With rev-vdW-DF2, we obtain for InSb2Se4Br (C2/m) a formation energy of -0.42 eV/atom.

Calculations on LiZnPO4 (Cc) with HSEsol yield a formation energy of -2.33 eV/atom.

With PBE+D3, we obtain for stibnite Sb2S3 (Pnma) a formation energy of -0.32 eV/atom. Measurements on Sb2S3 (Pnma) find a formation enthalpy of -141.8 kJ/mol, or -0.2939 eV/atom (298 K).

Calculations on PbVO3Cl (Pnma) with vdW-DF-cx yield a formation energy of -1.99 eV/atom.

Calculations on normal spinel MgAl2O4 with rev-vdW-DF2 yield a formation energy of -3.17 eV/atom. Experiment gives MgAl2O4 (Fd-3m) a formation enthalpy of -2299.1 kJ/mol (298.15 K, oxide melt solution calorimetry).

Calculations on Cs2CrO4 (Pnma) with BEEF-vdW yield a formation energy of -2.11 eV/atom. Measurements on it find a formation enthalpy of -1429 kJ/mol, or -2.116 eV/atom (orthorhombic).

Calculations on wolframite-type MnWO4 with PBE+D3 (remark: D3 may have made this false) yield a formation energy of -2.01 eV/atom. As measured, MnWO4 (P2/c) has a formation enthalpy of -1305.8 kJ/mol (monoclinic, 298 K).

With HSE06+D3, we obtain for Cs5P5Se12 (P-4) a formation energy of -0.72 eV/atom.

With r2SCAN, corrected for spin-orbit coupling, we obtain for CaSnO3 (Pnma) a formation energy of -2.50 eV/atom.

With revTPSS, we obtain for monoclinic CuF2 (P2_1/c) a formation energy of -1.43 eV/atom. Experiment gives CuF2 (P21/c) a formation enthalpy of -544 kJ/mol (298 K, thermochemical tables).

With revTPSS, we obtain for dolomite CaMg(CO3)2 (R-3) a formation energy of -2.15 eV/atom. Experimentally, it has a formation enthalpy of -2326.3 kJ/mol (dolomite, 298 K).

With HSE06, we obtain for scheelite-type BaWO4 (I4_1/a) a formation energy of -2.69 eV/atom. When it is measured, the formation enthalpy is -407.7 kcal/mol (298 K).

With r2SCAN, we obtain for rock-salt TiN (Fm-3m) a formation energy of -1.95 eV/atom. In the lab, it shows a formation enthalpy of -337.86 kJ/mol (298 K).

With MS2, we obtain for AlB2-type TiB2 a formation energy of -1.07 eV/atom. Experiment gives TiB2 (P6/mmm) a formation enthalpy of -70 kcal/mol (hexagonal).

With HSEsol, we obtain for LiGdF4 (I4_1/a) a formation energy of -3.91 eV/atom.

Calculations on Sn2Ta2O7 (Fd-3m) with SCAN yield a formation energy of -2.33 eV/atom.

With RPA, we obtain for 2H-SnS2 (P-3m1) (at the r2SCAN+rVV10 geometry) (remark: from white Sn) a formation energy of -0.55 eV/atom. In the lab, SnS2 (P-3m1) shows a formation enthalpy of -0.53 eV/atom (298 K, thermochemical tables).

Calculations on Pd2Ga (Pnma) with rev-vdW-DF2 yield a formation energy of -0.62 eV/atom. Experiment gives it a formation enthalpy of -193 kJ/mol, or -0.667 eV per atom (give or take 0.021, by high-temperature direct synthesis calorimetry).

Calculations on BaFe12O19 (P6_3/mmc) with r2SCAN+D3 (remark: D3 may have made this false) yield a formation energy of -1.81 eV/atom.

With vdW-DF-cx, we obtain for yellow-phase CsSnI3 (Pnma) a formation energy of -0.97 eV/atom.

With HSE06, we obtain for Rb2AgVS4 (Fddd) a formation energy of -1.07 eV/atom.

With HSEsol, we obtain for KY(TeO3)2 (Pnma) a formation energy of -1.96 eV/atom.

With HSEsol, we obtain for hexagonal FeGe a formation energy of -0.01 eV/atom.

With optB86b-vdW, we obtain for K2Ce(PO4)2 (I4_1/amd) a formation energy of -2.69 eV/atom.